First-principles data

SevenNet-0 (machine-learned potential) predicts that a sheet of BiSbTe3 (biaxial strain ε_∥ = +4.5%) (remark: without LO-TO splitting) has a maximum zone-center phonon frequency (no LO-TO splitting) of 145 cm-1.
DFT-PBEsol gives MgGeN2 (space group R-3m) (remark: without LO-TO splitting) a maximum zone-center phonon frequency (no LO-TO splitting) of 670 cm-1.
PET-OMAD-S+D3(BJ) (machine-learned potential) gives ordered Sc0.25Ga0.5Al0.25N (space group Pm) (remark: without LO-TO splitting) a maximum zone-center phonon frequency (no LO-TO splitting) of 707 cm-1.
MACE-MPA-0 (machine-learned potential) gives niobium molybdenum nitride (NbMoN2) (space group P6_3/mmc) (remark: without LO-TO splitting) a maximum zone-center phonon frequency (no LO-TO splitting) of 565 cm-1.
PET-OMat-S (machine-learned potential) predicts that ordered Ge1.5SnSi0.5N4 (space group Pm) (remark: without LO-TO splitting) has a maximum zone-center phonon frequency (no LO-TO splitting) of 900 cm-1.
DFT (LDA) predicts that Bi2SbS3 (space group P3m1) (remark: without LO-TO splitting) has a maximum zone-center phonon frequency (no LO-TO splitting) of 255 cm-1.
DFT (r2SCAN) predicts that a sheet of GeBiInTe4 (remark: without LO-TO splitting) has a maximum zone-center phonon frequency (no LO-TO splitting) of 162 cm-1.
rVV10 gives ordered Ta0.5Nb0.5S2 (space group P-6m2) (+1.6% isotropic strain within the (0001) plane) (remark: without LO-TO splitting) a maximum zone-center phonon frequency (no LO-TO splitting) of 375 cm-1.
MACE-MPA-0 (machine-learned potential) predicts that ScPdSn intermetallic (space group F-43m) (with the lattice vectors of ThPdSn) (remark: without LO-TO splitting) has a maximum zone-center phonon frequency (no LO-TO splitting) of 139 cm-1.
PBE+D3 gives ordered InP0.5As0.5 (space group P-4m2) (remark: without LO-TO splitting) a maximum zone-center phonon frequency (no LO-TO splitting) of 290 cm-1.
DFT-PBEsol gives defect chalcopyrite zinc selenogallate (-2% isotropic strain within the (001) plane) (remark: without LO-TO splitting) a maximum zone-center phonon frequency (no LO-TO splitting) of 262 cm-1. Experimentally, unstrained ZnGa2Se4 (I-4) has a highest zone-centre phonon of 259 cm⁻¹ (room-temperature Raman).
DFT-PBEsol gives alpha-Ta2C (space group P-3m1) (+1.2% biaxial strain in the (0001) plane) (remark: without LO-TO splitting) a maximum zone-center phonon frequency (no LO-TO splitting) of 650 cm-1.